At the HSE06 level, orthorhombic Mn2CaNAs (Cmcm, orthorhombic) (remark: doubtful: it relaxed to a cell whose proportions differ from the given one's by over 8%) shows a volume per atom of 16.9 A^3/atom.
At the r2SCAN+D3(BJ) level, monoclinic Pd3TeS5 (Cm, monoclinic) shows a volume per atom of 19.0 A^3/atom.
According to HSE06, tetragonal CuNi2Co (P4/mmm, tetragonal) has a volume per atom of 11.3 A^3/atom.
According to SevenNet-l3i5 (machine-learned potential), tetragonal Ga2Ti4VTa (I4/mmm, tetragonal) (+1% (001) biaxial strain) (remark: doubtful: it relaxed to a cell whose proportions differ from the given one's by over 8%) has a volume per atom of 16.2 A^3/atom.
According to r2SCAN, LaCo2Si2 (Fmmm) has a volume per atom of 16.0 A^3/atom. When LaCo2Si2 (I4/mmm) is measured, the volume is 16.27 Å³/atom (diffraction).
According to HSE06+D3(BJ), trigonal Pt2TiSe4Te2 (P-3m1, trigonal) (uniaxially strained by -1% along [11-20]) has a volume per atom of 21.3 A^3/atom.
According to PET-MAD-S 1.6 (machine-learned potential), monoclinic Zn2Be2TeSe3 (Pm, monoclinic) (+1% (100) biaxial strain) has a volume per atom of 21.6 A^3/atom.
According to MACE-MPA-0 (machine-learned potential), monoclinic AlGaTe2Se (Cm, monoclinic) has a volume per atom of 30.3 A^3/atom.
According to PBEsol+D3(BJ), tetragonal HgLiCsSe2 (I-4m2, tetragonal) has a volume per atom of 25.9 A^3/atom.
At the SCAN+rVV10 level, Hf2ZrIr6Pt3 (C2/m) shows a volume per atom of 14.9 A^3/atom.
At the r2SCAN+rVV10 level, trigonal CrNaCsCl6 (P312, trigonal) shows a volume per atom of 31.6 A^3/atom.
According to PBEsol, tetragonal SnScTe (P4/nmm, tetragonal) (under 4 GPa) has a volume per atom of 23.0 A^3/atom.
At the PBEsol level, monoclinic GaSc2N3 (C2/m, monoclinic) shows a volume per atom of 10.6 A^3/atom.
At the HISS level, orthorhombic Sn2PtCdO6 (Cmmm, orthorhombic) shows a volume per atom of 12.3 A^3/atom.
At the HSE06 level, HgZn4Te5 (I-4m2) (at 2 GPa) shows a volume per atom of 29.0 A^3/atom.
At the LDA level, orthorhombic Mg2OS (Pmmn, orthorhombic) shows a volume per atom of 13.3 A^3/atom.